Calculated properties

With HSE06, we obtain for orthorhombic HfGeS3 [Pnma] a calculated electronic band gap of 1.69 eV.
With HSE06 with spin-orbit coupling, we obtain for Cu2SiTe3 [Cc] a calculated electronic band gap of 0.67 eV.
Calculations on rhombohedral TbCuO2 [R-3m] with HSE06 (remark: 4f levels left out) yield a calculated electronic band gap of 3.87 eV.
With r²SCAN, we obtain for HgSb2O6 [P-31m] a calculated electronic band gap of 1.14 eV.
Calculations on rhombohedral La2TeI2 [R-3m] with r2SCAN+rVV10 yield a calculated electronic band gap of 0.00 eV.
With DD-r2SCANH with spin-orbit coupling, we obtain for monoclinic BaGa2As2 [P21/c] a calculated electronic band gap of 1.80 eV.
Calculations on monoclinic SiTeS [P21/c] with r2SCAN+rVV10 yield a calculated electronic band gap of 2.14 eV.
Calculations on tetragonal MgBeTe2 [I-42d] with DD-r2SCANH with spin-orbit coupling yield a calculated electronic band gap of 3.05 eV.
Calculations on monoclinic Mg7Hg8NiO16 [C2/m] with r2SCANh yield a calculated electronic band gap of 2.51 eV.
With HSE06, we obtain for cubic Mg3NF3 [Pm-3m] a calculated electronic band gap of 5.33 eV.
Calculations on Li2Zn2TeO6 [C2/m] with HSE06 yield a calculated electronic band gap of 4.06 eV.
Calculations on CuZn2AlS4 [I-42m] with HSE06 yield a calculated electronic band gap of 3.02 eV.
Calculations on hexagonal ordered W0.875Mo0.125Se2 [P-6m2] with G0W0 with spin-orbit coupling yield a calculated electronic band gap of 1.33 eV.
Calculations on monoclinic KAgZrS3 [P21/m] with DD-r2SCANH with spin-orbit coupling yield a calculated electronic band gap of 2.05 eV.
Experiment gives GaSe (P63mc) a band gap of 3.5 eV (film, 1 layer, 77 K, scanning tunnelling spectroscopy). With HSE06+D3, we obtain for delta-GaSe [P63mc] a calculated electronic band gap of 1.71 eV.
In experiments on SrPd2As2 (I4/mmm), the band gap is 0 eV (ThCr2Si2 type, collapsed tetragonal, a metal, no gap). Calculations on tetragonal SrPd2As2 [I4/mmm] with HSE06 with spin-orbit coupling yield a calculated electronic band gap of 0.00 eV.